DFT results

At the r²SCAN+rVV10 level, α-germanium(II) telluride (R3m) (spin polarisation off) shows a formation energy of -0.04 eV per atom. Experiment gives GeTe (R3m) a formation enthalpy of -49.5 kJ/mol, or -0.2565 eV/atom (powder, 298 K).
At the r²SCAN+rVV10 level, Ag2BiGeO5 (Cc) shows a formation energy of -1.02 eV per atom.
According to r²SCAN+U, Fe3GaO6 (R-3m) has a formation energy of -1.70 eV per atom.
According to r²SCAN, the strontium molybdenum tin arsenide SrMo2SnAs6 (P-1) (spin polarisation off) has a formation energy of -0.39 eV per atom.
At the r²SCAN level, WBC (Pnma) shows a formation energy of 0.14 eV per atom.
At the r²SCAN+rVV10 level, Ni3In2Bi5 (P21/m) shows a formation energy of -0.02 eV per atom.
According to r²SCAN+U, the sodium gallium chromium oxide NaGaCr2O4 (R3m) has a formation energy of -2.05 eV per atom.
According to r²SCAN+U, Lu4FeSbO10 (P21/c) has a formation energy of -3.07 eV per atom.
According to r²SCAN+rVV10, the copper gallium rhodium sulfide CuGa2RhS5 (P1) has a formation energy of -0.73 eV per atom.
At the r²SCAN+rVV10 level, the iron tantalum telluride FeTa2Te6 (C2/m) shows a formation energy of -0.30 eV per atom.
According to r²SCAN, CuSc2TaN4 (P21/m) has a formation energy of -1.47 eV per atom.
According to r²SCAN+rVV10, the bismuth protactinium sulfide BiPa2S6 (C2/m) has a formation energy of -1.42 eV per atom.
At the r²SCAN level, TaCr2Al (Fm-3m) shows a formation energy of -0.09 eV per atom.
At the r²SCAN+rVV10 level, the nickel bismuth sulfide Ni4Bi2S (P21) shows a formation energy of -0.04 eV per atom.
According to r²SCAN+rVV10, the chromium ruthenium telluride CrRuTe3 (P2/c) has a formation energy of -0.28 eV per atom.
According to r²SCAN, the calcium tin oxide Ca9Sn3O (P4/mmm) has a formation energy of -1.01 eV per atom.